Computed values

formula, space group, case, method, atomic volume [Å³ per atom], observed
SrLi2Te2, "I4/mmm, no. 139", -, DFT-LDA, 25.2, -
Si, "Ia-3, no. 206", -1% biaxial strain in the (111) plane, r2SCAN meta-GGA, 18.0, unstrained Si (Ia-3): volume = 18.26 Å³/atom (diffraction)
BeZnO2, "I-42d, no. 122", -, HSE06 hybrid DFT, 9.0, -
PtNi, "R-3m, no. 166", -, MEAM (force field), 13.2, -
B2 CoAl, Pm-3m, -, HISS, 10.9, -
VPt2Al, Fm-3m, -, r2SCAN meta-GGA, 14.8, -
gamma-Ge3N4, Fd-3m, -1.5% uniaxial strain along [111], r2SCAN meta-GGA, 9.8, -
Ge7Si, "R3m, no. 160", -, r²SCANh+SOC, 22.3, -
Pt, -, +1% biaxial strain in the (110) plane, PET-OMAD-S (machine-learned potential), 15.1, unstrained Pt (Fm-3m): volume = 15.08 Å³/atom (diffraction)
Ti3W3Ge2Si, "P-62m, no. 189", -, MACE-MPA-0 (machine-learned potential), 15.5, -
CaHfSb, "P4/nmm, no. 129", -, PET-OMat-S (machine-learned potential), 26.4, -
In4N3P, "I-42m, no. 121", -, r2SCAN meta-GGA, 17.8, -
Al3GaP3As, Pmm2, -, DFT (PBEsol), 20.9, -
BaMgCuAs2, "I-4m2, no. 119", -, r²SCAN+SOC, 23.0, -
Lu6As2PSb3, C2/m, -, HSE12, 25.3, -
Sc2Co3Ga, "R-3m, no. 166", -, HSE06 hybrid DFT, 13.9, -
GaAlNP, "R3m, no. 160", at 4 GPa, DFT-LDA, 14.7, -
SrZnSO5, "C2/c, no. 15", -, r2SCAN meta-GGA, 11.0, -
Na6OPo2, "P-3m1, no. 164", -, PET-MAD-S 1.6 (machine-learned potential), 24.6, -
MnPd2Pb, "Fm-3m, no. 225", +2.4% biaxial strain in the (001) plane, r2SCAN meta-GGA, 17.4, -
Sr3CaS4, "Cmmm, no. 65", -, MS0, 26.8, -
TiNbRu3Ga, "Amm2, no. 38", -, PET-OMat-S (machine-learned potential), 14.9, -
RbSbTe2, R-3m, -, DFT (PBEsol), 36.3, -
TiMoRu3Ir3, "P4mm, no. 99", -, DFT (PBEsol), 14.0, -